Calculated properties

orthorhombic Y<sub>2</sub>TaNbO<sub>8</sub> (Immm, #71) was studied in PET-OMat-S (machine-learned potential), where its V/N equals 13.6 Å3/atom.

tetragonal Ge<sub>2</sub>Si (I-4m2, #119) (biaxially strained by -1% in the (110) plane) was studied in rev-vdW-DF2, where its V/N equals 22.4 Å3/atom.

O3-sodium cobalt oxide (R-3m, #166) (+0.8% [1-100] uniaxial strain) was studied in PBEsol, where its V/N equals 9.3 Å3/atom.

Within PET-OMAD-S (machine-learned potential), tetragonal SnGe (I-4m2, #119) (biaxially strained by +0.5% in the (110) plane) is found to have a V/N of 22.7 Å3/atom.

Within PBE, Ti8Mn2NiCu (P4/mmm) is found to have a V/N of 14.8 Å3/atom.

Within PET-MAD-S 1.6 (machine-learned potential), orthorhombic Ga<sub>5</sub>AlSb<sub>6</sub> (C222, #21) (biaxially strained by -1.5% in the (001) plane) is found to have a V/N of 28.6 Å3/atom.

Within LDA, rhombohedral Bi<sub>5</sub>Sb<sub>3</sub> (R3m, #160) (at 4.5 GPa) is found to have a V/N of 29.6 Å3/atom.

trigonal SnSi<sub>5</sub> (P3m1, #156) (biaxially strained by +1.2% in the (0001) plane) was studied in GFN1-xTB (tight binding), where its V/N equals 23.8 Å3/atom.

Within PET-OMat-S (machine-learned potential), cubic perovskite CsHgF<sub>3</sub> (Pm-3m, #221) is found to have a V/N of 20.4 Å3/atom. As measured, it has a volume of 19.09 Å³/atom (diffraction).

rhombohedral SiGe<sub>2</sub>N<sub>4</sub> (R3m, #160) was studied in PBEsol, where its V/N equals 9.4 Å3/atom.

Within PET-OMAD-S (machine-learned potential), rhombohedral Zr<sub>5</sub>Al<sub>2</sub>C<sub>3</sub> (R-3m, #166) (+1.5% [11-20] uniaxial strain) is found to have a V/N of 16.3 Å3/atom.

tetragonal Ti<sub>2</sub>Rh<sub>3</sub>Co<sub>3</sub> (P-4m2, #115) (biaxially strained by +1.5% in the (001) plane) was studied in PBE, where its V/N equals 13.1 Å3/atom.